First-principles data

When C4H9NO4Se [Pc] (-0.8% biaxial strain in the (001) plane) is calculated with rVV10, the calculated E<sub>g</sub>^dir is 3.643 eV.

When beta-InSe ((0001) biaxial strain, ε<sub>∥</sub> = +2%, ε<sub>⊥</sub> = 0) is calculated with PBEsol0, the calculated E<sub>g</sub>^dir is 1.317 eV. Experiment gives InSe (P63/mmc) a band gap of 1.34 eV (as the energy of the lowest free exciton, at 17 K, by optical absorption, on a single crystal).

We ran B3LYP on rhombohedral Hf<sub>2</sub>PtNiSi<sub>2</sub> [R3m, #160] and found that its calculated E<sub>g</sub>^dir is 2.313 eV.

We ran LDA on C4H10Se [P21] and found that its calculated E<sub>g</sub>^dir is 3.791 eV.

We ran HSE06 on monoclinic CdSnZn<sub>2</sub>O<sub>4</sub> [P2/m, #10] and found that its calculated E<sub>g</sub>^dir is 1.852 eV.

When tetragonal LaVSe<sub>4</sub> [I4<sub>1</sub>/a, #88] is calculated with GW (G0W0@r2SCAN), the calculated E<sub>g</sub>^dir is 1.382 eV.

When orthorhombic Rb<sub>3</sub>ReO<sub>4</sub> [Imm2, #44] ([001] axis strained uniaxially by -1.2%) is calculated with r2SCAN0, the calculated E<sub>g</sub>^dir is 4.215 eV and the median photon energy hν for optical transitions is 10.22 eV.

We ran LDA on monoclinic C<sub>5</sub>H<sub>5</sub>Cl<sub>3</sub>Hf [P2<sub>1</sub>/m, #11] (under 1.5 GPa pressure) and found that its calculated E<sub>g</sub>^dir is 3.724 eV.

We ran r2SCAN+rVV10 on tetragonal LaLuV<sub>2</sub>O<sub>8</sub> [I-4m2, #119] (-2.4% (100) biaxial strain) and found that its calculated E<sub>g</sub>^dir is 3.383 eV.

We ran MVS on AlS2 [P-1] and found that its calculated E<sub>g</sub>^dir is 2.187 eV.

When rhombohedral YRhH<sub>6</sub> [R-3m, #166] (-3% uniaxial deformation along [0001], cell otherwise fixed) is calculated with HSE06, the calculated E<sub>g</sub>^dir is 3.055 eV, the strain energy E<sub>s</sub> is 3.509 meV per atom and the uniaxial stress (+ tensile, − compressive) is -4.262 GPa.

We ran HSE06 on tetragonal PbCdF<sub>4</sub> [P4/mmm, #123] and found that its calculated E<sub>g</sub>^dir is 5.179 eV and its hole effective mass (harmonic mean over directions) is 2.266 mₑ.

When rhombohedral Na<sub>2</sub>CrO<sub>4</sub> [R-3, #148] (+0.5% (0001) biaxial strain) is calculated with HSE06, the calculated E<sub>g</sub>^dir is 4.417 eV.

We ran HSE06 on monoclinic K<sub>2</sub>Ti<sub>4</sub>O<sub>9</sub> [C2/m, #12] ([010] axis strained uniaxially by +1.2%) and found that its calculated E<sub>g</sub>^dir is 4.953 eV, its strain energy E<sub>s</sub> is 1.090 meV per atom and its uniaxial stress (+ tensile, − compressive) is 2.176 GPa. Measurements on unstrained K2Ti4O9 (C2/m) find a band gap of 3.54 eV (optical absorption edge).

When rhombohedral Sc<sub>2</sub>SeTe<sub>2</sub> [R-3m, #166] ((0001) biaxial strain, ε<sub>∥</sub> = +2.4%, ε<sub>⊥</sub> = 0) is calculated with HSE06, the calculated E<sub>g</sub>^dir is 1.842 eV.

When hexagonal InGaSSe [P6<sub>3</sub>mc, #186] is calculated with LDA, the calculated E<sub>g</sub>^dir is 0.517 eV.

When InAl4N2P3 [R3m] (+2% biaxial strain in the (0001) plane, other dimensions held) is calculated with HSE06, the calculated E<sub>g</sub>^dir is 0.632 eV, the strain energy E<sub>s</sub> is 10.42 meV per atom and the average of the two in-plane principal stresses (tension taken as positive) is 4.705 GPa.

When cubic Cs<sub>2</sub>NaCoC<sub>6</sub>N<sub>6</sub> [Fm-3m, #225] (+2.4% (001) biaxial strain) is calculated with DD-r2SCANH, the calculated E<sub>g</sub>^dir is 9.980 eV.

We ran HSE06@PBE on monoclinic ZrGe<sub>2</sub>Si<sub>3</sub>N<sub>8</sub> [Pm, #6] and found that its calculated E<sub>g</sub>^dir is 3.825 eV.

When MgZnPI [Pmm2] is calculated with LDA, the calculated E<sub>g</sub>^dir is 1.905 eV.

We ran HSE12s on monoclinic Cu<sub>3</sub>AsS<sub>3</sub>Se [Cm, #8] (-2.25% (010) biaxial strain) (remark: doubtful) and found that its calculated E<sub>g</sub>^dir is 0.859 eV.

We ran PBEsol+D3(BJ) on CsAuBr2 [P4/nmm] and found that its calculated E<sub>g</sub>^dir is 1.276 eV.

When BaSiF6 [R-3] is calculated with sX-LDA, the calculated E<sub>g</sub>^dir is 10.27 eV, the hole effective mass (harmonic mean over directions) is 3.024 mₑ and the median photon energy hν for optical transitions is 19.79 eV.

We ran GLLB-SC on InVO<sub>4</sub>-V and found that its calculated E<sub>g</sub>^dir is 3.053 eV.